At the r²SCAN level, YEuSi4N7 (P63mc) (remark: the magnetic order is undecided) shows a largest atomic moment of 6.87 μB, a magnetisation of 0.53 T and a lead of parallel spins over the best other order of 1 meV per magnetic atom. According to r²SCAN, RuCoSc (Cmcm) has a largest atomic moment of 1.68 μB, a magnetisation of 0.39 T, a size of the spin polarisation at Fermi level of 30 % and a lead of parallel spins over the best other order of 5 meV per magnetic atom. At the r2SCAN+U level, V4MnO12 (C2) shows a largest atomic moment of 2.51 μB, a magnetisation of 0.00 T and a lead of parallel spins over the best other order of -1 meV per magnetic atom. At the r²SCAN level, Pd2MnAs (Fm-3m) shows a largest atomic moment of 4.18 μB, a magnetisation of 0.84 T, a size of the spin polarisation at Fermi level of 5 % and a lead of parallel spins over the best other order of 41 meV per magnetic atom. At the r²SCAN level, Fe13Tc3 (Amm2) shows a largest atomic moment of 2.76 μB, a magnetisation of 1.96 T, a size of the spin polarisation at Fermi level of 20 % and a lead of parallel spins over the best other order of 62 meV per magnetic atom. According to r2SCAN+rVV10, BiSc2 (P4/nmm) (remark: the magnetic order is undecided) has a largest atomic moment of 0.36 μB, a magnetisation of 0.07 T, a size of the spin polarisation at Fermi level of 12 % and a lead of parallel spins over the best other order of 3 meV per magnetic atom. According to r²SCAN, ZnV3 (Cmmm) (remark: the magnetic order is undecided) has a largest atomic moment of 0.56 μB, a magnetisation of 0.00 T, a size of the spin polarisation at Fermi level of 0.00 % and a lead of parallel spins over the best other order of -1 meV per magnetic atom. According to r2SCAN+U, Cr2LaCaO6 (Pmn21) has a largest atomic moment of 2.24 μB, a magnetisation of 0.00 T and a lead of parallel spins over the best other order of -32 meV per magnetic atom. According to r²SCAN, Y3Cu2Ga (Cmcm) (remark: the magnetic order is undecided) has a largest atomic moment of 0.08 μB, a magnetisation of 0.05 T and a size of the spin polarisation at Fermi level of 2 %. According to r2SCAN+U, CrMg2O4 (Fd-3m) has a largest atomic moment of 1.56 μB, a magnetisation of 0.00 T and a lead of parallel spins over the best other order of -1 meV per magnetic atom. At the r²SCAN level, hcp Y (P63/mmc) shows a largest atomic moment of 0.41 μB, a magnetisation of 0.24 T, a size of the spin polarisation at Fermi level of 7 % and a lead of parallel spins over the best other order of 6 meV per magnetic atom. At the r²SCAN level, Ir2KO6 (P-31m) (remark: the magnetic order is undecided) shows a largest atomic moment of 0.19 μB, a magnetisation of 0.00 T, a size of the spin polarisation at Fermi level of 0.00 % and a lead of parallel spins over the best other order of -1 meV per magnetic atom. At the r²SCAN level, V3Pb5O12 (P63/m) (remark: the magnetic order is undecided) shows a largest atomic moment of 0.56 μB, a magnetisation of 0.00 T and a lead of parallel spins over the best other order of -7 meV per magnetic atom. According to r²SCAN, Zn8Mn (I4/mmm) has a largest atomic moment of 3.65 μB, a magnetisation of 0.00 T, a size of the spin polarisation at Fermi level of 0.00 % and a lead of parallel spins over the best other order of -16 meV per magnetic atom. According to r²SCAN, Ni6GaAs (P4/mmm) (remark: the magnetic order is undecided) has a largest atomic moment of 0.12 μB, a magnetisation of 0.06 T, a size of the spin polarisation at Fermi level of 50 % and a lead of parallel spins over the best other order of 1 meV per magnetic atom. At the r2SCAN+U level, MnBaTeO6 (P312) shows a largest atomic moment of 2.63 μB, a magnetisation of 0.00 T and a lead of parallel spins over the best other order of -1 meV per magnetic atom. At the r²SCAN level, MnCs2S2 (Ibam) shows a largest atomic moment of 4.11 μB, a magnetisation of 0.00 T and a lead of parallel spins over the best other order of -149 meV per magnetic atom. According to r²SCAN, CuCr2Te4 (Fd-3m) has a largest atomic moment of 3.10 μB, a magnetisation of 0.36 T, a size of the spin polarisation at Fermi level of 37 % and a lead of parallel spins over the best other order of 30 meV per magnetic atom. Measurements on it find an ordered moment of 3.1118 μB (spinel, for Cr, 4.2 K, B site) and a saturation moment per atom of 0.71 μB (approximate value). According to r²SCAN, rhombohedral La2NiMnO6 (R-3) has a largest atomic moment of 2.63 μB, a magnetisation of 0.50 T and a lead of parallel spins over the best other order of 28 meV per magnetic atom. Experiment gives La2NiMnO6 (P21/c) a saturation moment per atom of 0.42 μB (polycrystal, magnetization at 5 K). Experiment gives La2NiMnO6 (double perovskite) an ordered moment of 3 μB (ceramic, for Mn, neutron diffraction). According to r²SCAN, Ti2ZrSb (Cmcm) has a largest atomic moment of 0.71 μB, a magnetisation of 0.00 T, a size of the spin polarisation at Fermi level of 0.00 % and a lead of parallel spins over the best other order of -28 meV per magnetic atom. At the r²SCAN level, NiTlAsO4 (R-3) shows a largest atomic moment of 1.66 μB, a magnetisation of 0.00 T and a lead of parallel spins over the best other order of -8 meV per magnetic atom. At the r²SCAN level, Hägg carbide (Fe5C2) shows a largest atomic moment of 2.46 μB, a magnetisation of 2.01 T, a size of the spin polarisation at Fermi level of 38 % and a lead of parallel spins over the best other order of 35 meV per magnetic atom. At the r²SCAN level, FeZrSi (Pnma) shows a largest atomic moment of 2.35 μB, a magnetisation of 0.51 T, a size of the spin polarisation at Fermi level of 44 % and a lead of parallel spins over the best other order of 26 meV per magnetic atom. According to r²SCAN, MnNi5 (C2/m) has a largest atomic moment of 3.52 μB, a magnetisation of 1.24 T, a size of the spin polarisation at Fermi level of 61 % and a lead of parallel spins over the best other order of 45 meV per magnetic atom. According to r²SCAN, SnMnLi2Se4 (Pc) has a largest atomic moment of 4.29 μB, a magnetisation of 0.00 T and a lead of parallel spins over the best other order of -7 meV per magnetic atom. According to r²SCAN, Sn2Fe13 (P-1) has a largest atomic moment of 2.87 μB, a magnetisation of 2.05 T, a size of the spin polarisation at Fermi level of 38 % and a lead of parallel spins over the best other order of 75 meV per magnetic atom. At the r²SCAN level, RuCoSrO5 (P21/c) shows a largest atomic moment of 1.64 μB, a magnetisation of 0.00 T and a lead of parallel spins over the best other order of -15 meV per magnetic atom. At the r²SCAN level, Pd2Co (I41/amd) shows a largest atomic moment of 2.28 μB, a magnetisation of 0.78 T, a size of the spin polarisation at Fermi level of 62 % and a lead of parallel spins over the best other order of 37 meV per magnetic atom. According to r²SCAN, IrBa3N3 (P63/m) has a largest atomic moment of 0.18 μB, a magnetisation of 0.00 T, a size of the spin polarisation at Fermi level of 0.00 % and a lead of parallel spins over the best other order of -21 meV per magnetic atom. According to r2SCAN+U, Ni4MgO8 (R3m) has a largest atomic moment of 1.67 μB, a magnetisation of 0.00 T and a lead of parallel spins over the best other order of -6 meV per magnetic atom. According to r²SCAN, V2Si2O7 (Fd-3m) (remark: the magnetic order is undecided) has a largest atomic moment of 1.57 μB, a magnetisation of 0.49 T and a lead of parallel spins over the best other order of 0.0 meV per magnetic atom. At the r²SCAN level, AlPt3Fe2 (P4/mmm) (remark: the magnetic order is undecided) shows a largest atomic moment of 3.31 μB, a magnetisation of 0.99 T, a size of the spin polarisation at Fermi level of 40 % and a lead of parallel spins over the best other order of -1 meV per magnetic atom.